DFT results

Ca2TiWO6 (P-1) by r2SCAN+U → C11 290 GPa, C12 132 GPa, C13 134 GPa, C22 294 GPa, C23 130 GPa, C33 324 GPa
Ca5PtAg4 (P4/mmm) by r²SCAN (remark: metallic, and in good metals electrons carry most of the heat) → bulk/shear modulus ratio 2.26, longitudinal wave speed cL 3.59 km s⁻¹, shear wave velocity 1.89 km s⁻¹, vm 2.12 km s⁻¹, Debye temperature TD 218 K, theoretical minimum κL 0.49 W/(m K)
Ti6GeSb2 (P-62m, no. 189) by r²SCAN → per-atom electron population of the occupied Sb(5s) states 1.5, centre of gravity of the occupied Sb 5s states with respect to the Fermi energy -10.66 eV, per-atom electron population of the occupied Sb(5p) states 3.8, centre of gravity of the occupied Sb 5p states with respect to the Fermi energy -4.02 eV
Y3Mg3Zn8 (Immm, no. 71) by r²SCAN → density of states at the Fermi level 0.49 per eV per atom
CaMgCl4 (P2/m, no. 10) by r2SCAN+rVV10 → ΔEf -2.48 eV atom⁻¹
Rb2LiYbF6 (Fm-3m) by r²SCAN → m(Yb) 0.96 μB
Ti5Zn2 (C2/m) by r²SCAN → density of states at the Fermi level 0.83 per eV per atom
TlBa2PuO6 (C2/m, no. 12) by r²SCAN → nearest-neighbour bond length d(Pu–O) 2.00 angstrom, nearest-neighbour bond length d(Tl–O) 2.64 angstrom, nearest-neighbour bond length d(Ba–O) 2.67 angstrom
C2H4N2O4 (P-1, no. 2) by r2SCAN+rVV10 → compression modulus 16 GPa
ScMg3Ir8 (P3m1, no. 156) by r²SCAN → EFG Vzz (Sc) 0.27 ×10²¹ V/m², EFG asymmetry parameter η at the Sc site 0.00, magnitude of CQ(Sc) 1.43 MHz, highest-frequency Sc NQR line 0.306 MHz
Cs2Zn3SnAs4 (C222) by r2SCAN+rVV10 → average volume per atom 26.6 Å3/atom
C2H6GaI3Se (P21/c, no. 14) by r2SCAN+rVV10 → computed minimum direct band gap with spin-orbit coupling 2.88 eV
Y4Ru3Rh (P4/mmm, no. 123) by r²SCAN → average volume per atom 19.6 Å3/atom
LaZrAs (P4/nmm, no. 129) by r2SCAN+rVV10 → total magnetic moment per atom 0.00 μB/atom
NaPtF6 (R-3) by r²SCAN → free-carrier plasma energy without interband screening 0.29 eV, ħω of the lowest plasmon 0.56 eV, width of the transparent window on the high-energy side of the plasmon 1.60 eV, total solar absorptance of an opaque surface 89 %, visible transmittance T_vis at a film thickness of 10 nm 81 %, hyperbolic window width 0.00 eV
CsVOF3 (Pbam, no. 55) by r2SCAN+U → mean Bader charge on cesium atoms 0.93 e, mean Bader charge on vanadium atoms 2.24 e, mean Bader charge on oxygen atoms -0.89 e, mean Bader charge on fluorine atoms -0.76 e
Fe2ZnC (R3m, no. 160) by r²SCAN → m(Zn) -0.06 μB, m(C) -0.11 μB
C15H13ClN2O (P21, no. 4) by r2SCAN+rVV10 → magnitude of CQ(Cl) 67.4 MHz, highest-frequency Cl NQR line 33.8 MHz
Ni (I4/mmm) by r²SCAN → free-carrier plasma energy without interband screening 7.76 eV, lowest unscreened intraband plasma energy over electric-field directions 7.44 eV, ħω of the lowest plasmon 5.00 eV, width of the transparent window on the high-energy side of the plasmon 0.00 eV, −Re(ε)/Im(ε) at a wavelength of 633 nm 0.66, total solar absorptance of an opaque surface 26 % [experiment: Ni (Fm-3m): plasma energy 4.88 eV (Drude fit by eye to infrared optical constants)]
RbMnVI6 (C2, no. 5) by r2SCAN+U+rVV10 → nearest-neighbour bond length d(V–I) 2.76 angstrom, nearest-neighbour bond length d(Mn–I) 2.88 angstrom, nearest-neighbour bond length d(Rb–I) 3.57 angstrom
Co2SbTe3 (Pm, no. 6) by r²SCAN → C44 44.3 GPa, C55 70.8 GPa, C66 51.0 GPa, C15 2.0 GPa, C25 -2.5 GPa, C35 2.8 GPa
strontium carbonate (SrCO3) (C2/m, no. 12) by r²SCAN → mean Bader charge on strontium atoms 1.70 e, mean Bader charge on carbon atoms 2.35 e, mean Bader charge on oxygen atoms -1.35 e
BaZnIn2Ge (Imm2) by r²SCAN → ΔEf -0.41 eV atom⁻¹
barium selenate (BaSeO4) (P21/c, no. 14) by r²SCAN → average volume per atom 16.6 Å3/atom [experiment: BaSeO4 (Pnma): volume 15.63 Å³/atom (293 K, diffraction)]